First-principles data

When TaNbSe (P4mm) (P4mm configuration, 54% heteroatomic pairs) is calculated with HSE03, the density of states within about 0.4 eV of the Fermi level is 0.499 states/eV per atom.
We ran DFT-LDA on sodium iron trifluoride (NaFeF₃) (Cmcm) (uniaxial strain ∥ [010]: +2%) and found that its volume is 10.8 Å³ per atom. In the lab, unstrained NaFeF3 (Cmcm) shows a volume of 11.95 Å³/atom (300 K, diffraction).
When Mg₂SbAs₃ (Cmc2₁) (under 2 GPa) is calculated with DFT (r2SCAN), the volume is 26.6 Å³ per atom.
We ran PET-MAD-S 1.6 (machine-learned potential) on Mg₃Hg₂Se₅ (I4̄m2) and found that its elastic constant C44 is 24.23 GPa, its Poisson's ratio (Hill average) is 0.346, its longitudinal speed of sound in a polycrystal is 3.626 km/s, its transverse speed of sound in a polycrystal is 1.757 km/s and its elastic Debye temperature is 194.3 K.
When Hf₄InC₂Bi (P6̄m2) is calculated with DFT (PBEsol), the formation energy is -0.73 eV per atom.
We ran PBEsol+DMFT on HfMoSn₂S₈ (C2/m) (under biaxial strain of +1.6% in the (001) plane, other dimensions fixed) and found that its calculated band gap is 0.00 eV.
We ran OFR2 on Be₂Cd₃SSe₄ (I4̄m2) and found that its electron effective mass is 0.14 electron masses.
When RuAgCu₂ (P2/m) is calculated with hybrid DFT (HSE06), the density of states within about 0.2 eV of the Fermi level is 0.205 states/eV per atom and the mean Fermi velocity is 9.635 10⁵ m/s.